formula & symmetry & system & functional & V/N [A^3/atom] & experimental value \\
\hline
wurtzite indium phosphide & - & - & Vashishta (force field) & 25.8 & InP (F-43m): volume 25.27 Å³/atom (diffraction) \\
Pb$_2$CdSnS$_4$ & Imm2 & - & r2SCAN meta-GGA & 24.7 & - \\
Cd$_5$HgS$_5$Te & P3m1 & at 4 GPa & DFT (PBEsol) & 24.6 & - \\
Ba4AsSe3 & Pm-3m & - & rMS-RPBEl & 37.9 & - \\
ScTiNi$_2$ & P4/mmm & - & PET-OMat-S (machine-learned potential) & 14.8 & - \\
FeCo$_3$Ge & Cmcm & - & r2SCAN meta-GGA & 11.5 & - \\
Co$_5$In$_2$Ni & R3m & -1% biaxial strain in the (10-10) plane & r2SCAN meta-GGA & 13.6 & - \\
TiIrRhAl & I$\bar{4}$m2 & - & HSE06 hybrid DFT & 14.0 & - \\
ordered MgAs$_{0.5}$P$_{3.5}$ & P1 & -2% uniaxial strain along [001] & DFT (PBEsol) & 19.6 & - \\
HgZn$_4$SeTe$_4$ & Cm & at 1.5 GPa & MACE-MPA-0 (machine-learned potential) & 28.9 & - \\
PdInSn & P4mm & at 4 GPa & SevenNet-l3i5 (machine-learned potential) & 20.8 & - \\
W$_3$Ti$_2$Si$_2$C$_7$ & R3m & - & r2SCAN meta-GGA & 12.2 & - \\
Sn4TeS7 & P3m1 & - & MACE-MPA-0+D3(BJ) (machine-learned potential) & 23.6 & - \\
Y$_2$ScInO$_6$ & R$\bar{3}$ & - & SevenNet-l3i5+D3(BJ) (machine-learned potential) & 13.6 & - \\
La$_3$ZrIr$_2$Rh$_2$ & P4mm & - & r2SCAN meta-GGA & 21.6 & - \\
Ni$_3$Pt$_5$Si$_4$ & I$\bar{4}$2m & I-42m order with 42% unlike pairs & DFT-LDA & 13.9 & - \\